Simulation summary

Experiment gives unstrained WS2 (3R, R3m) a smallest direct gap of 2.06 eV (77 K, A exciton transition energy, exciton binding not added). According to optB86b-vdW, 3R-WS2 ([1-100] axis strained uniaxially by -2.4%) has a calculated minimum direct band gap of 2.022 eV.

At the HSE06 hybrid DFT level, AgCdAsO4 (I-4) (lattice fixed to that of AgZnAsO4) shows a calculated minimum direct band gap of 2.972 eV.

At the HSE06 hybrid DFT level, Mg3HgS3Te (Pmm2) shows a calculated minimum direct band gap of 1.716 eV.

At the DD-RSH-CAM level, NaBa4CuC2O10 (I-42m) shows a calculated minimum direct band gap of 5.732 eV.

Experiment gives Cu2CdSiS4 (Pmn21) a band gap of 2.45 eV (orthorhombic). According to evGW@r²SCAN, Cu2CdSiS4 (Pmn2_1) (remark: doubtful: the differences between the cells may be largely numerical noise or rounding) has a calculated minimum direct band gap of 2.114 eV.

According to GW (G0W0@HSE06), BaMg2Sb2O8 (R-3) has a calculated minimum direct band gap of 5.128 eV.

According to vdW-DF3-opt2, Cs4TlI4Cl (I4) ([100] axis strained uniaxially by -0.8%) has a calculated minimum direct band gap of 3.618 eV.

According to DD-r²SCANH, Tl2SCl4IBr (I4mm) has a calculated minimum direct band gap of 3.099 eV.

In experiments on HfO2 (monoclinic, P21/c), the smallest direct gap is 5.61 eV (powder, 300 K, diffuse reflectance). According to WC, HfO2 (Pmn2_1) has a calculated minimum direct band gap of 4.023 eV.

At the DD-RSH-CAM level, tetragonal PbTiO3 shows a calculated minimum direct band gap of 4.482 eV.

At the r2SCAN meta-GGA level, Cd3ZnSeTe3 (Pmm2) shows a calculated minimum direct band gap of 1.112 eV.

At the HSE06 hybrid DFT level, ordered Zn0.25Hg0.75S (Amm2) (lattice fixed to that of ZnHg3Se4) shows a calculated minimum direct band gap of 0.729 eV.

According to HSE06 hybrid DFT, YAgSSe (Cmm2) has a calculated minimum direct band gap of 1.876 eV.

According to HSE06 hybrid DFT, CaGa2SiN4 (I-42m) (at 3 GPa) has a calculated minimum direct band gap of 3.532 eV.

At the BEEF-vdW level, Ga2AlAs3 (I-4m2) (P = 1 GPa) shows a calculated minimum direct band gap of 0.689 eV.

As measured, In0.5Al0.5N (alloy, wurtzite, P63mc) has an optical gap of 2.56 eV (film, sputtered on sapphire, degenerate n-type 10^20-10^21 cm-3, Burstein-Moss shifted). At the HSE06 hybrid DFT level, ordered In0.5Al0.5N (P3m1) (P = 4 GPa) shows a calculated minimum direct band gap of 2.174 eV.

According to DFT-LDA, TaNbCo2Si2 (P-4m2) ((001) in-plane biaxial strain of -0.75%) has a calculated minimum direct band gap of 1.190 eV.

At the r2SCAN meta-GGA level, Ruddlesden-Popper Ba2ZrO4 (I4/mmm) (P = 9 GPa) shows a calculated minimum direct band gap of 3.809 eV.

At the M05 level, ordered Mg0.5Cd0.5Te (P-4m2) (P = 1.5 GPa) shows a calculated minimum direct band gap of 3.536 eV.

At the DFT (PBEsol) level, KBa2BiO (P4/mmm) (remark: doubtful: the gap is so narrow that the bands may be crossed or inverted) shows a calculated minimum direct band gap of 0.111 eV.

According to DSH, ZrSiC2 (P3m1) has a calculated minimum direct band gap of 1.440 eV.

According to HISS, Cd3Hg2SeTe4 (R3m) ((10-10) biaxial strain, ε∥ = -2.4%, ε⊥ = 0) has a calculated minimum direct band gap of 1.029 eV, an elastic strain energy of 13.29 meV atom⁻¹ and an average in-plane stress (σxx + σyy)/2 (tensile > 0) of -2.783 GPa.

According to HSE06+D3, HgAlSCl (P3m1) has a calculated minimum direct band gap of 2.525 eV.

At the DD-RSH-CAM level, Lu2Cu2S2TeSe (Cm) shows a calculated minimum direct band gap of 2.083 eV.

At the HSE06 hybrid DFT level, TlTeS (P1) ((001) biaxial strain, ε∥ = +2.25%, ε⊥ = 0) shows a calculated minimum direct band gap of 1.776 eV.

According to HSE06 hybrid DFT, BaSbAuTe3 (P21/m) has a calculated minimum direct band gap of 0.974 eV.

At the DD-r²SCANH level, H5NCl2 (Imm2) (P = 8 GPa) shows a calculated minimum direct band gap of 9.600 eV.

At the LC-ωPBE level, TiF2 (R3m) shows a calculated minimum direct band gap of 7.240 eV.

According to HSE06 hybrid DFT, YAlN2 (P3m1) (-3% uniaxial strain along [1-100]) has a calculated minimum direct band gap of 3.670 eV.

According to HSE06 hybrid DFT, BaAgSeF (P4/nmm) ([100] axis strained uniaxially by +1%) has a calculated minimum direct band gap of 2.208 eV, an elastic strain energy of 0.493 meV atom⁻¹ and a uniaxial tensile stress (negative in compression) of 0.697 GPa.

According to r2SCAN meta-GGA, Li4AgCl5 (R3m) (lattice fixed to that of Li4AgBr5) has a calculated minimum direct band gap of 3.073 eV.

At the AM05 level, CsIBr2 (R-3m) shows a calculated minimum direct band gap of 1.944 eV.